DFT results

compound	symmetry	method	result	expt.
C15 ScIr$_2$	-	vdW-DF3-opt2	formation energy per atom -0.74 eV/atom	formation enthalpy -198.9 kJ/mol (powder, direct synthesis calorimetry)
BaMnF4	Cmc21	r2SCAN+D4	Mn spin magnetic moment m$_s$ 4.17 Bohr magnetons	ordered moment 4.8 μB (for Mn, neutron diffraction)